First-principles data

vdW-DF3-opt2 gives Cs2W3O9(TeO3) (P63) an orientation-averaged shear modulus G of 32.8 GPa, an E (polycrystalline average) of 83.2 GPa, an isotropic transverse contraction ratio of 0.269, an elastic constant C11 of 163 GPa, an elastic constant C12 of 61.5 GPa and an elastic constant C13 of 32.0 GPa.

optB88-vdW predicts that griceite (lithium fluoride) has an orientation-averaged shear modulus G of 53.3 GPa, an E (polycrystalline average) of 128 GPa, an isotropic transverse contraction ratio of 0.204, an elastic constant C11 of 127 GPa, an elastic constant C12 of 44.9 GPa and an elastic constant C13 of 44.9 GPa. In the lab, it shows a shear modulus of 48.5 GPa, a Young's modulus of 110 GPa, a Poisson's ratio of 0.226 (rock salt, 297 K, adiabatic, Hill average from single-crystal constants, resonance), a C11 of 112 GPa (293 K) and a C12 of 48 GPa (single crystal).

PBE+U gives NiSO4·H2O (C2/c, no. 15) an orientation-averaged shear modulus G of 32.4 GPa, an E (polycrystalline average) of 82.0 GPa, an isotropic transverse contraction ratio of 0.267, an elastic constant C11 of 144 GPa, an elastic constant C12 of 61.6 GPa and an elastic constant C13 of 32.2 GPa.

AM05 predicts that spinel tin(IV) nitride has an orientation-averaged shear modulus G of 99.4 GPa, an E (polycrystalline average) of 251 GPa, an isotropic transverse contraction ratio of 0.262, an elastic constant C11 of 264 GPa, an elastic constant C12 of 132 GPa and an elastic constant C13 of 132 GPa. Experimentally, it has a shear modulus of 64 GPa (γ, spinel, nanoindentation).

MS2 predicts that BN (F-43m) has an orientation-averaged shear modulus G of 409 GPa, an E (polycrystalline average) of 913 GPa, an isotropic transverse contraction ratio of 0.117, an elastic constant C11 of 832 GPa, an elastic constant C12 of 180 GPa and an elastic constant C13 of 180 GPa. Experiment gives it a shear modulus of 399 GPa (zincblende, single crystal, Brillouin scattering), a Young's modulus of 850 GPa (cubic, polycrystal, bulk, 100 nm indent depth, nanoindentation), a Poisson's ratio of 0.15 (cubic), a C11 of 820 GPa and a C12 of 190 GPa.

vdW-DF-cx gives C15 Cr2Zr (Fd-3m, no. 227) an orientation-averaged shear modulus G of 54.7 GPa, an E (polycrystalline average) of 150 GPa, an isotropic transverse contraction ratio of 0.370, an elastic constant C11 of 261 GPa, an elastic constant C12 of 158 GPa and an elastic constant C13 of 158 GPa.

BEEF-vdW predicts that A15 trichromium silicide has an orientation-averaged shear modulus G of 155 GPa, an E (polycrystalline average) of 385 GPa, an isotropic transverse contraction ratio of 0.239, an elastic constant C11 of 484 GPa, an elastic constant C12 of 127 GPa and an elastic constant C13 of 127 GPa. As measured, Cr3Si (Pm-3n) has a shear modulus of 137 GPa, a Young's modulus of 351 GPa, a Poisson's ratio of 0.286, a C11 of 416 GPa and a C12 of 98.7 GPa.

r²SCAN0 predicts that pyrite-type platinum diantimonide (Pa-3, no. 205) has an orientation-averaged shear modulus G of 85.5 GPa, an E (polycrystalline average) of 211 GPa, an isotropic transverse contraction ratio of 0.236, an elastic constant C11 of 284 GPa, an elastic constant C12 of 58.0 GPa and an elastic constant C13 of 58.0 GPa. As measured, it has a C11 of 260 GPa (pyrite, single crystal, 298 K, ultrasonic pulse-echo) and a C12 of 68 GPa (pyrite, single crystal, 298 K, ultrasonic pulse-echo).

rVV10 gives zinc blende cuprous bromide an orientation-averaged shear modulus G of 9.80 GPa, an E (polycrystalline average) of 27.5 GPa, an isotropic transverse contraction ratio of 0.401, an elastic constant C11 of 53.5 GPa, an elastic constant C12 of 42.9 GPa and an elastic constant C13 of 42.9 GPa. Experimentally, it has a C11 of 43.5 GPa and a C12 of 34.9 GPa.

rev-vdW-DF2 predicts that corundum-type V2O3 (R-3c) has an orientation-averaged shear modulus G of 97.6 GPa, an E (polycrystalline average) of 254 GPa, an isotropic transverse contraction ratio of 0.302, an elastic constant C11 of 304 GPa, an elastic constant C12 of 133 GPa and an elastic constant C13 of 180 GPa. As measured, it has a shear modulus of 80.18 GPa (α-Al2O3 type (trigonal), single crystal, 273 K, Hill average, ultrasonic pulse), a Poisson's ratio of 0.294 (α-Al2O3 type (trigonal), single crystal, 298 K, Hill average, ultrasonic pulse), a C11 of 256 GPa (high-temperature metallic phase, 273 K), a C12 of 71 GPa (trigonal, single crystal, 293 K, ultrasonic) and a C13 of 148 GPa (trigonal, single crystal, 293 K, ultrasonic).

HSE06 hybrid DFT gives LTB (Li2B4O7) (I41cd, no. 110) an orientation-averaged shear modulus G of 44.6 GPa, an E (polycrystalline average) of 99.1 GPa, an isotropic transverse contraction ratio of 0.110, an elastic constant C11 of 130 GPa, an elastic constant C12 of 7.5 GPa and an elastic constant C13 of 26.1 GPa. In experiments on it, the C11 is 135.3 GPa, the C12 is 3.57 GPa (tetragonal (4mm), single crystal) and the C13 is 30 GPa (single crystal).

vdW-DF2 predicts that wurtzite ZnS (P63mc) has an orientation-averaged shear modulus G of 29.7 GPa, an E (polycrystalline average) of 76.0 GPa, an isotropic transverse contraction ratio of 0.282, an elastic constant C11 of 100 GPa, an elastic constant C12 of 42.3 GPa and an elastic constant C13 of 29.9 GPa. When ZnS (P63mc) is measured, the shear modulus is 33.3 GPa (single crystal), the Young's modulus is 87.3 GPa (single crystal), the Poisson's ratio is 0.31 (single crystal), the C11 is 122 GPa (single crystal, ultrasonic), the C12 is 59 GPa (single crystal, ultrasonic) and the C13 is 46 GPa (single crystal, ultrasonic).

rVV10 predicts that monoclinic sodium nickelate has an orientation-averaged shear modulus G of 67.0 GPa, an E (polycrystalline average) of 169 GPa, an isotropic transverse contraction ratio of 0.259, an elastic constant C11 of 173 GPa, an elastic constant C12 of 89.6 GPa and an elastic constant C13 of 59.8 GPa.

DFT (PBE) predicts that rock salt cerium monosulfide has an orientation-averaged shear modulus G of 51.5 GPa, an E (polycrystalline average) of 126 GPa, an isotropic transverse contraction ratio of 0.227, an elastic constant C11 of 220 GPa, an elastic constant C12 of 5.3 GPa and an elastic constant C13 of 5.3 GPa.

vdW-DF3-opt2 predicts that BGO (Bi4Ge3O12) (I-43d, no. 220) has an orientation-averaged shear modulus G of 43.0 GPa, an E (polycrystalline average) of 103 GPa, an isotropic transverse contraction ratio of 0.201, an elastic constant C11 of 120 GPa, an elastic constant C12 of 26.8 GPa and an elastic constant C13 of 26.8 GPa. In experiments on it, the C11 is 115.8 GPa (single crystal, 298 K) and the C12 is 27 GPa (single crystal, 298 K).

OFR2 gives gamma-titanium aluminide (P4/mmm, no. 123) an orientation-averaged shear modulus G of 78.0 GPa, an E (polycrystalline average) of 193 GPa, an isotropic transverse contraction ratio of 0.239, an elastic constant C11 of 220 GPa, an elastic constant C12 of 62.0 GPa and an elastic constant C13 of 89.5 GPa. As measured, TiAl (γ, P4/mmm) has a shear modulus of 70.1 GPa, a Young's modulus of 185 GPa (298 K) and a Poisson's ratio of 0.238.